Formula, Symmetry, Method, Mean atomic volume [Å3/atom], observed
HgBr2, I-42d, HSE06+D3, 32, HgBr2 (Cmc21): volume 32.73 Å³/atom (diffraction)
Bi2O3, P-421c, r2SCAN+rVV10, 17, volume 16.91 Å³/atom (diffraction)
InNbO6Ti, No. 102, DFT-HSE06, 12, -
Ca3S4Yb, No. 221, DFT-r2SCAN, 23, -
Sr2AlSbO6, P-3m1, DFT-r2SCAN, 12, -
BaGa2Po4, No. 97, r2SCAN+rVV10, 37, -
BaGe3O9Sn, No. 188, DFT-r2SCAN, 15, volume 15.04 Å³/atom (diffraction)
In3O4P, No. 173, r2SCAN+rVV10, 17, -
CsSrAs, Pnma, HSE06+D3, 35, -
Hg5Cl4, C2/m, r2SCAN+rVV10, 27, -
I2InK, No. 166, DFT-r2SCAN, 44, -
Bi2O6W, No. 42, r2SCAN+U, 14, "Bi2O6W (Pca21): volume 13.53 Å³/atom (296 K, diffraction)"